## ordered Al2GeTe0.9375S0.0625 (space group P-4, no. 81)
HSEsol results
volume: 25.9 Å³ per atom

## BiInS2 (space group R-3m)
r2SCAN+rVV10 results
volume: 25.6 Å³ per atom

## ErNiIn (space group P-62m, no. 189)
r2SCAN meta-GGA results
volume: 19.4 Å³ per atom

## GeSb12O20 (space group I23)
r2SCAN meta-GGA results
volume: 15.0 Å³ per atom

## Ge7RuF32 (space group I-43m, no. 217)
optB86b-vdW results
volume: 15.8 Å³ per atom

## Zn3(BO3)2 (space group P-1, no. 2)
r2SCAN meta-GGA results
volume: 11.3 Å³ per atom
lab value: Zn3(BO3)2 (Cc): volume = 11.16 Å³/atom (diffraction)

## Rb2Ir3O8 (space group R-3m, no. 166)
r2SCAN meta-GGA results
volume: 16.2 Å³ per atom

## Sr2CuF6 (space group Cmce)
r2SCAN+rVV10 results
volume: 13.1 Å³ per atom
lab value: volume = 14.88 Å³/atom (diffraction)

## rhombohedral NdOF
optB86b-vdW results
volume: 14.9 Å³ per atom
lab value: volume = 14.74 Å³/atom (diffraction)

## Sc3Sb2Se (space group Immm, no. 71)
r2SCAN meta-GGA results
volume: 23.8 Å³ per atom

## 2H-VTe2 (space group P63/mmc, no. 194)
r2SCAN+rVV10 results
volume: 26.2 Å³ per atom
lab value: VTe2 (C2/m): volume = 24.47 Å³/atom (diffraction)

## Ga2GeTe (space group I-42d, no. 122)
r2SCAN+rVV10 results
volume: 26.2 Å³ per atom

## AlSbO4 (space group I41md, no. 109)
r2SCAN meta-GGA results
volume: 10.2 Å³ per atom

## ordered Sn0.5Ge0.5O2 (space group Cmmm, no. 65)
HSE06 hybrid DFT results
volume: 10.6 Å³ per atom

## Mn3Ni (space group P-4m2, no. 115)
r2SCAN meta-GGA results
volume: 13.1 Å³ per atom

## Lu24Cu23GeO72 (space group P-1, no. 2)
r2SCAN+U results
volume: 10.8 Å³ per atom